According to r²SCAN, the (121) surface of NaZnGe (Imm2) has a surface energy of 0.6 J/m².
At the HSEsol level, Mg$_{8}$Cd$_{15}$SnSe$_{16}$S$_{8}$ (P1) shows a formation energy of -1.0 eV per atom.
According to a learned potential (on structures that it relaxed and DFT didn't), hübnerite (manganese tungstate) (ion: O, by: vacancy, directions: 3) has a migration barrier for O by vacancies in all three directions, by a learned potential of 2.26 eV.
At the r²SCAN level, Co$_{3}$Pt$_{5}$ (111) (Cmmm) shows a surface energy of 2.0 J/m².
At the r2SCAN+rVV10 level, K$_{3}$GaSe$_{3}$ (P2$_{1}$/c) shows a net magnetic moment of 0.0 μB per atom.
At the r2SCANh level, Cu2CdO4 (I41/a) shows a net magnetic moment of 0.0 μB per atom.
At the r²SCAN level, Ta$_{2}$NiAs (100) (P2$_{1}$/m) (spin polarisation off) shows a surface energy of 1.9 J/m².
At the r²SCAN level, full-Heusler Ni$_{2}$TiSn (210) (spin polarisation off) shows a surface energy of 1.8 J/m².
At the r²SCAN level, Cu$_{2}$ZnSnTeSe$_{3}$ (20$\bar{1}$) (Cm) shows a surface energy of 0.4 J/m².
According to r²SCAN, interstitial B in Sc5SiS4 (I4/m) has a binding energy of one added B atom of -2.90 eV, a volume that one added B atom takes up of 10.4 Å³ and a change of the cell's net moment with one B atom added of 0.00 μB.
According to r²SCAN, Fe6Ge2Si (P-62m) has a formation energy of -0.1 eV per atom.
At the HSE06 level, Sc$_{2}$SiSe (I4$_{1}$/amd) shows a density of 4.00 g/cm³ and an energy above competing phases of 46 meV/atom.
At the r²SCAN level, C15 ScFe$_{2}$ (100) shows a work function of 3.5 eV.
According to r²SCAN, Na$_{2}$SiOS$_{2}$ (Cmc2$_{1}$) has a volume of 20 Å³ per atom.
At the r²SCAN level, Ta$_{2}$Mn$_{3}$Ge (P6$_{3}$/mmc) shows a mean energy of a set of vacancies of 2.54 eV.
At the r2SCAN+rVV10 level, AgPd$_{3}$S$_{4}$ (P4$_{2}$/m) shows a formation energy of -0.4 eV per atom.
According to r²SCAN, YGa (Pm$\bar{3}$m) has a formation energy of -0.6 eV per atom. When YGa (Cmcm) is measured, the formation enthalpy is -140 kJ/mol (powder, high-temperature direct synthesis calorimetry).
At the r²SCAN level, Na$_{2}$Ga$_{2}$GeS$_{6}$ (111) (Fdd2) shows a surface energy of 0.4 J/m².
At the r2SCAN+rVV10 level, molybdenum trioxide-II shows a volume of 12 Å³ per atom. Measurements on MoO3 (Pnma) find a volume of 12.68 Å³/atom (293 K, diffraction).
At the an optimally tuned hybrid with spin-orbit coupling level, O5PaTa (C2/c, #15) shows a calculated band gap of 4.9 eV.
At the HSE06 level, danburite (CaSi$_{2}$B$_{2}$O$_{8}$) shows a calculated least direct gap of 7.68 eV.
At the r²SCAN level, Ti3NbIr2 (Cmmm) (remark: 60% if the elements aren't told apart) shows a share of the equilibrium shape on its main form of face of 34.5 %.
At the derived from HSE06, and from the study of doping limits (r2SCAN+rVV10, against HSE06's band edges) level, CdSbP (C2) shows a span between the two doping limits of 1.12 eV.
According to r2SCAN+rVV10, the (11-20) surface of YBiTe3 (R3m) has a surface energy of 0.7 J/m².
According to HSE06, protactinium oxytribromide (C2/m) has a calculated band gap of 3.1 eV.
According to r²SCAN, CuNi3O6 (Cmmm) has a density of 6.13 g/cm³, an energy above competing phases of 37 meV/atom, a cohesive energy of 4.42 eV/atom and a states at Fermi level of 0.16 per eV per atom.
At the r²SCAN level, kesterite-type CuZn$_{2}$InS$_{4}$ shows a formation energy of -0.8 eV per atom.
At the r²SCAN level, SrMg$_{2}$P$_{2}$ (P$\bar{3}$m1) shows a bulk modulus of 58 GPa.
According to r²SCAN, cesium tin iodide (Pnma) has a net magnetic moment of 0.0 μB per atom.
At the r²SCAN level, Pd3AuGa4 (R3) shows a shear modulus of 55 GPa and a Young's modulus of 146 GPa.
At the r²SCAN level, TlGa$_{15}$Ge$_{8}$S$_{8}$ (11$\bar{1}$) (C2) (remark: may be polar) shows a surface energy of 0.7 J/m².
According to r²SCAN, AgMgGaTe$_{3}$ (100) (Cm) (remark: may be polar) has a surface energy of 0.4 J/m².